DFT-r2SCAN predicts that LaOs4Sb12 (Im-3) has a ΔE_f of -0.26 eV per atom. vdW-DF3-opt2 gives clinopyroxene CaMgSi2O6 a ΔE_f of -3.12 eV per atom. Experiment gives it a formation enthalpy of -3203.2 kJ/mol (diopside, 298 K). vdW-DF-cx gives AgAuTe4 (P2/c) a ΔE_f of -0.05 eV per atom. LAK gives orthorhombic perovskite SmFeO3 a ΔE_f of -2.84 eV per atom. When SmFeO3 (Pnma) is measured, the formation enthalpy is -1367 kJ/mol, or -2.834 eV/atom (compiled experimental thermochemistry).